{"compound": "Pd3V", "space_group": "Pm-3m, #221", "system": "molybdenum incorporated on the vanadium sublattice, Mo doping level: 25%", "method": "mBEEF", "net magnetic moment of the simulation cell (spin only) [μB]": 6.082, "max. atomic spin moment m_s [μB]": 1.994}
{"compound": "Cd2ZnTe3", "space_group": "C2", "system": "(100) surface, 13.5 Å film", "method": "DFT-r2SCAN", "CBM depth below vacuum [eV]": 3.75}
{"compound": "Al11Ti5", "space_group": "Pmm2, #25", "method": "DFT-HSE06", "remark": "doubtful: it includes the strain energy of another functional's geometry", "formation enthalpy [eV per atom]": -0.20}
{"compound": "AlB6N7", "space_group": "C2, #5", "system": "gallium incorporated on the boron sublattice (site 3 of 3), substitution level 1/24", "method": "DFT-PBEsol", "remark": "doubtful: the cell isn't fully relaxed", "calculated widest band gap in the vicinity of the Fermi level [eV]": 3.682, "calculated E_LUMO − E_HOMO [eV]": 3.682}
{"compound": "Ti3Te", "space_group": "Pm-3n, #223", "system": "neutral titanium vacancy, supercell size: 32 atoms", "method": "DFT-r2SCAN", "average outward breathing displacement of the defect's nearest neighbours [Å]": 0.019, "max. displacement of host atoms [Å]": 0.180}
{"compound": "AgAuPdLa", "space_group": "R3m, #160", "method": "DFT (LDA)", "remark": "doubtful: it includes the strain energy of another functional's geometry", "formation enthalpy [eV per atom]": -0.50}
{"compound": "NbCrBa2O6", "space_group": "Fm-3m, #225", "method": "DFT-PBEsol", "remark": "not the ground state", "Poisson's ratio (Hill)": 0.245, "longitudinal wave speed c_L in a polycrystal [km/s]": 6.867, "aggregate shear-wave velocity V_S [km/s]": 3.992, "Debye temperature from elastic wave velocities [K]": 564.7}
{"compound": "ordered LiTiPtAl0.25Ga0.75", "space_group": "I4mm, #107", "method": "DFT-PBEsol", "electronic DOS in a window of about ±0.4 eV centered on the Fermi energy [states/eV per atom]": 0.467}
{"compound": "stishovite (SiO2)", "space_group": "P42/mnm", "system": "(110) surface, 8.9 Å film", "experiment": "bulk SiO2 (P42/mnm): optical gap = 8.75 eV (single crystal, 290 K, optical absorption threshold)", "method": "HSEsol", "calculated minimum direct band gap [eV]": 5.569}
{"compound": "PbNiTh", "space_group": "F-43m, #216", "method": "SevenNet-l3i5 (machine-learned potential)", "arithmetic mean of the Voigt and Reuss shear moduli [GPa]": 33.41, "isotropic Young's modulus in the Voigt–Reuss–Hill (VRH) scheme [GPa]": 91.08, "c11 [GPa]": 197.9, "c12 [GPa]": 67.19, "c44 [GPa]": 20.58, "Poisson's ratio (Hill)": 0.363}
{"compound": "AgK3F4", "space_group": "P63/mmc, #194", "method": "DFT-PBEsol", "average electron effective mass [mₑ]": 0.52}
{"compound": "ordered Sr1.5Ca0.5NH", "space_group": "R-3m, #166", "method": "DFT-r2SCAN", "remark": "doubtful", "direction-averaged hole mass m_h (harmonic mean) [mₑ]": 3.449}
{"compound": "SnRhU", "space_group": "P-62m, #189", "method": "DFT-PBEsol", "formation enthalpy [eV per atom]": -0.38}
{"compound": "AlGa4Pd3Y2", "space_group": "P-4m2, #115", "method": "DFT-r2SCAN", "lattice parameter a [Å]": 4.119, "unit-cell parameter c [Å]": 10.84}
{"compound": "Pd2PtCo3", "space_group": "P3m1, #156", "method": "LDA (VWN)", "electronic DOS in a window of about ±0.4 eV centered on the Fermi energy [states/eV per atom]": 1.173, "spin polarisation of the electronic states near the Fermi level [%]": -57.60, "max. atomic spin moment m_s [μB]": 1.935}
{"compound": "Bi2Sc2Sb2Te9", "space_group": "Cm, #8", "method": "vdW-DF-cx", "remark": "doubtful: it includes the strain energy of another functional's geometry", "formation enthalpy [eV per atom]": -0.53}